Computed values

## LiVO3 (#148)
PBEsol results
median energy of optical excitations: 5.010 eV

## Mg2Sc2Pt3 (#166), +1.5% (0001) biaxial strain
PET-OMAD-S (machine-learned potential) results
mean atomic volume: 19 Å^3/atom

## Re2GaC (P63/mmc)
LDA results
calculated energy gap: 0.0 eV

## MgSrCaFeO6 (F-43m)
HSE06 results
DOS within ~0.2 eV of EF: 0.239 states/eV per atom
near-EF spin polarization: -100 %
maximum site-projected spin moment: 2.587 Bohr magnetons

## Cu2CoSnS4 (#42), uniaxial [010] strain of -2%
PBEsol results
maximum site-projected spin moment: 1.853 Bohr magnetons
energy relative to the unstrained structure: 2.194 meV atom⁻¹
uniaxial tensile stress (negative in compression): -1.807 GPa

## Co3CuMg2 (#156), at 4.5 GPa
r²SCAN results
magnetization M: 0.8 μB/atom

## MnVSe3 (#11), +0.75% (001) biaxial strain
HSE12s results
calculated energy gap: 0.0 eV

## Co3PtAl4 (#229)
EAM (force field) results
mean atomic volume: 13 Å^3/atom

## VHfCN (#160), uniaxial [1-100] strain of -1.5%
r²SCAN results
average Poisson strain: 0.348 %

## Ni3GaC (Pm-3m)
HSE06 results
bulk elastic modulus: 219 GPa

## Ba2CoLiN (#123), same cell size and shape as Ba2CoAgN
r²SCAN results
mean nearest-neighbor separation: 2.544 Å
average Li-site bond length (10 nearest neighbors): 3.420 Å

## PbFe2ZrO6 (#155)
PBEsol results
remark: doubtful
mean atomic volume: 11 Å^3/atom

## MgCd2HgS4 (I-42m), -0.8% uniaxial strain along [100]
LDA results
conduction-band effective mass: 0.12 m_e

## ScInGaAlAs4 (#6), at 2 GPa
PBE0 results
calculated energy gap: 2.2 eV

## Ba2MnS3 (Pnma)
HSE06 results
remark: not the ground state
conduction-band effective mass: 0.59 m_e

## Cd2Hg4S3Se3 (P3m1), +3.6% biaxial strain in the (0001) plane
PET-OMat-S (machine-learned potential) results
energy relative to the unstrained structure: 17.68 meV atom⁻¹
⟨σ∥⟩ (tension positive): 2.631 GPa

## Cu4P3S4 (P-1)
PBEsol results
mean atomic volume: 18 Å^3/atom

## C6H18N8O6S2 (#2), -2.4% (001) biaxial strain
HSEsol results
calculated energy gap: 4.2 eV

## Ti2Fe (#139), +1.5% (110) biaxial strain
PET-OMat-S (machine-learned potential) results
energy relative to the unstrained structure: 3.644 meV atom⁻¹
⟨σ∥⟩ (tension positive): 2.647 GPa

## Fe2Co5 (#166), same cell size and shape as Ru2Co5
PBEsol results
DOS within ~0.2 eV of EF: 1.155 states/eV per atom
near-EF spin polarization: -68.62 %
maximum site-projected spin moment: 2.547 Bohr magnetons

## CaCu2AsSb (P3m1)
PET-OMat-S (machine-learned potential) results
remark: without LO-TO splitting
ω_max(Γ): 233 cm-1

## CoFe (C2/m)
PBEsol results
mean atomic volume: 10 Å^3/atom
experimental value: CoFe (Pm-3m): volume 11.66 Å³/atom (diffraction)

## YPd2Al (#194)
HSE06 results
calculated energy gap: 0.0 eV

## CaSnO3 (R-3), -4.5% biaxial strain in the (0001) plane, other dimensions held
GLLB-SC results
calculated energy gap: 6.8 eV
experimental value: unstrained CaSnO3 (R-3): band gap 4.4 eV (powder, optical absorption)

## Hf3Pt4 (I4/mmm)
PET-OMAD-S (machine-learned potential) results
bulk elastic modulus: 161 GPa

## KNiO6I (#149), +2.4% [0001] uniaxial strain, lateral dimensions fixed
LDA results
calculated energy gap: 1.3 eV

## Co5Cu (#10)
MEAM (force field) results
Hill shear modulus: 82.47 GPa
polycrystalline Young's modulus (Hill): 216.9 GPa
polycrystalline Poisson's ratio ν (Hill average): 0.315
longitudinal sound speed in the polycrystalline material: 5.896 km/s
polycrystalline transverse sound velocity: 3.062 km/s
θD from elastic constants: 455.1 K

## ordered Cd0.5Zn0.5Se0.75Te0.25 (#5), +1% equibiaxial strain in (001), other strain components zero
PBEsol results
conduction-band effective mass: 0.06 m_e

## VPO5 (#129), P4/n starting geometry
PET-OMAD-S (machine-learned potential) results
mean atomic volume: 12 Å^3/atom
experimental value: VPO5 (Pnma): volume 11.87 Å³/atom (diffraction)

## MgYRh2Si2 (#164)
MS0 results
mean atomic volume: 17 Å^3/atom

## Hf2VS6 (#148), at 2 GPa
r²SCAN+D3(BJ) results
ΔV/V0: -4.699 %

## ordered In0.5Al0.5N (#26)
PET-OMAD-S (machine-learned potential) results
θD from elastic constants: 528.6 K